SCAN run on Hf2TiVN4 in P2/m, no. 10 finished: net spin moment = 0.21 μ_B/atom
DFT (PBEsol) run on B2 PdMn in Pm-3m, no. 221 (remark: not the ground state) finished: net spin moment = 2.23 μ_B/atom
r2SCAN meta-GGA run on FeCo2Ni in P4/mmm, no. 123 finished: net spin moment = 1.74 μ_B/atom
r2SCAN meta-GGA run on Cs2Rb4Co2O5 in P42/mnm, no. 136 finished: net spin moment = 0.00 μ_B/atom
DFT (PBE) run on cubic perovskite PbVO3, AFM, alternating (110) planes finished: net spin moment = 0.00 μ_B/atom
rev-vdW-DF2 run on NiTiCl6 in R3, no. 146, (0001)-plane biaxial strain: +3%, cell clamped out of plane finished: net spin moment = 0.25 μ_B/atom
HSE06 hybrid DFT run on Mn2SeTe in P2/m, -1.5% uniaxial strain along [001] finished: net spin moment = 0.00 μ_B/atom
AM05 run on VSeTe, nanosheet, isotropic in-plane strain of +1% finished: net spin moment = 0.33 μ_B/atom
DFT-LDA run on V6GaSn in Pm-3, no. 200, AFM, alternating (111) planes finished: net spin moment = 0.00 μ_B/atom
RPBE run on W3MnCo4P4 in Pm, no. 6, (010) plane strained biaxially by +1.6% finished: net spin moment = 0.33 μ_B/atom
r2SCAN meta-GGA run on FeNi in R-3m finished: net spin moment = 1.71 μ_B/atom; vs expt.: FeNi (alloy, Fm-3m): saturation moment per atom 1.64 μB (magnetic induction)
DFT (PBEsol) run on Mn5Cu3 in I4/mmm (remark: not the ground state; doubtful) finished: net spin moment = 0.89 μ_B/atom
DFT (PBE) run on Co3Pt2Cu3 in P-4m2 finished: net spin moment = 0.75 μ_B/atom
PW91 run on Cs2CuF6 in Fm-3m, no. 225, (001)-plane biaxial strain: -4.5%, cell clamped out of plane finished: net spin moment = 0.11 μ_B/atom
DFT-LDA run on FeCo2CSn in P4/mmm finished: net spin moment = 0.00 μ_B/atom
DFT (PBE) run on Zr2FeSe2S2 in Cm, no. 8, (001) plane strained biaxially by +1% finished: net spin moment = 0.29 μ_B/atom
DFT (PBE) run on chromium(III) oxide in R-3c, no. 167, external pressure of 2.5 GPa finished: net spin moment = 0.00 μ_B/atom
DFT (PBE) run on cobalt aluminide in R-3m, no. 166, AFM, alternating (0001) planes finished: net spin moment = 0.00 μ_B/atom
r2SCAN meta-GGA run on CdCl2-type nickel(II) iodide (remark: not the ground state) finished: net spin moment = 0.67 μ_B/atom
PBE+U run on CsKMnO3 in Cmcm, no. 63 finished: net spin moment = 0.00 μ_B/atom
RPBE run on CoTa2O6 in P42/mnm, +0.75% uniaxial strain along [100] finished: net spin moment = 0.33 μ_B/atom
optB86b-vdW run on BaSrFeBiO6 in F-43m, no. 216, external pressure of 6 GPa (remark: not the ground state) finished: net spin moment = 0.29 μ_B/atom
DFT (PBEsol) run on LiCr3O8 in Pnnm, no. 58, [001] axis strained uniaxially by -1% (remark: not the ground state) finished: net spin moment = 0.25 μ_B/atom
DFT (PBE) run on Mn3Pt20P6 in Fm-3m, no. 225 finished: net spin moment = 0.49 μ_B/atom
DFT-LDA run on MnZn3 in Pm-3m, no. 221 (remark: not the ground state) finished: net spin moment = 0.49 μ_B/atom
DFT-LDA run on LaTiO2Te in P4/mmm, no. 123 (remark: doubtful) finished: net spin moment = 0.00 μ_B/atom
DFT (PBEsol) run on Ru3Co in Imm2, no. 44, [010] axis strained uniaxially by +1.5% (remark: doubtful) finished: net spin moment = 0.17 μ_B/atom
LAK run on Mn2FePt3 in Pmmm (remark: not the ground state) finished: net spin moment = 2.06 μ_B/atom
DFT-LDA run on CuZn3O4 in C2/m, no. 12, (001) plane strained biaxially by -0.5% finished: net spin moment = 0.11 μ_B/atom
r2SCAN meta-GGA run on MnZnOTe in P3m1, no. 156 finished: net spin moment = 1.25 μ_B/atom
PBE+U run on Co11CuO16 in P2/m, no. 10 finished: net spin moment = 0.07 μ_B/atom
DFT (PBEsol) run on manganese chloride in C2/m, no. 12, (001) plane strained biaxially by -2% finished: net spin moment = 0.00 μ_B/atom